- AlGa2CuSr (I-4m2, tetragonal), (100) slab, 4.2 Å thick: GGA-PBEsol electronic DOS in a window of about ±0.2 eV centered on the Fermi energy 0.676 states/eV per atom
- CuSr2Ba (R-3m, rhombohedral), (11-20) slab, 6.5 Å thick: MS1 electronic DOS in a window of about ±0.2 eV centered on the Fermi energy 1.476 states/eV per atom
- Ni9PdPt2 (P4/mmm, tetragonal), V(Pd)^{0} center, 48-atom supercell, referenced to the pure elements: r2SCAN meta-GGA formation enthalpy 1.72 eV
- MgLa2P2, (100) film, about 12 Å thick (on the ordered crystal's own axes), with Sc for the outermost La: HSE06 hybrid DFT calculated bandgap energy 0.00 eV
- HoH2O2Cl (P2_1/m, monoclinic): mBEEF average volume per atom 12.2 Å^3/atom; vs experimental value: volume = 11.86 Å³/atom (140 K, diffraction)
- Sn2IrRhBa (I-4m2, tetragonal): r2SCAN meta-GGA electronic DOS in a window of about ±0.4 eV centered on the Fermi energy 0.419 states/eV per atom
- Ga2Ni2Sr, (101) surface slab, slab thickness of about 12 Å, surface indexed in the ordered cell: HSE06 hybrid DFT work function φ 4.11 eV
- Mo2WNbC2 (P2_1, monoclinic), H(i)^{0} center, 24-atom supercell, referenced to the pure elements: r2SCAN+rVV10 formation enthalpy 0.10 eV
- KP (potassium monophosphide) (P2_12_12_1, orthorhombic), (100) slab, 12.0 Å thick: SCAN ionisation energy 2.48 eV
- PtNi3Pd8 (P1, triclinic): HSE06 hybrid DFT net spin moment 0.53 μB/atom
- HfCu2Tl2Se4 (C2/m, monoclinic): HSE06 hybrid DFT calculated bandgap energy 1.06 eV
- Zn6IrCa2 (P-3m1, trigonal): OFR2 (remark: doubtful: it includes the strain energy of another functional's geometry) ΔE_f -0.31 eV atom⁻¹
- SnPb3SSe3 (P1, triclinic), Se(Sn)^{0} center, 32-atom supercell, referenced to the pure elements: HSE06 hybrid DFT formation enthalpy 1.84 eV
- ZnRh3La2Si4 (P-4m2, tetragonal), Au(Rh) center (5-fold site), 1/12 substitution: optB88-vdW (remark: doubtful: it includes the strain energy of another functional's geometry) substitution energy E_sub 0.77 eV
- In4AlP3Sb2 (I-4m2), (100) surface, 6.4 Å film: BEEF-vdW electron affinity χ 4.73 eV
- Hf5N4 (R-3m, rhombohedral), (10-11) slab, 5.5 Å thick: r2SCAN meta-GGA (remark: doubtful: the cells may differ in a second way, such as a distortion that only some of them made, so their differences needn't come from the stated change) electronic DOS in a window of about ±0.2 eV centered on the Fermi energy 0.480 states/eV per atom
- In2KCsI4 (P2/m, monoclinic): HSE06 hybrid DFT calculated largest E_g near the Fermi energy 3.044 eV, calculated E_LUMO − E_HOMO 3.044 eV
- Ga4CuY5 (P4/mmm, tetragonal), (101) slab, 3.4 Å thick: r2SCAN meta-GGA average nearest-neighbour interatomic distance 2.821 Å, z_max − z_min of the slab's atomic positions 2.841 Å, minimum nearest-neighbour distance 2.756 Å
- Cu2SrO3 (Cmmm, orthorhombic), Ti(Sr) center, 1/6 substitution: r2SCAN meta-GGA average nearest-neighbor distance at the 8-coordinate dopant site 2.326 Å, lattice volume change on a per-atom basis -0.372 %
- In4Y3 (R-3, rhombohedral), B(i)^{0} center, 28-atom supercell: r2SCAN meta-GGA largest displacement of a host atom 0.571 Å
- Mo3Re2S10 (Cm), sheet, 1 layer: r2SCAN+D3(BJ) cleaving energy 0.46 J/m^2
- Zr4S3OH4Br4 (R3m, rhombohedral): rMS-RPBEl calculated bandgap energy 2.48 eV
- Au4Ca5Ge (P4/mmm, tetragonal), (101) slab, 10.4 Å thick: HSEsol work function φ 3.34 eV
- RhKSe2 (P-3m1, trigonal), (10-10) slab, 9.9 Å thick: optB88-vdW electron affinity χ 3.64 eV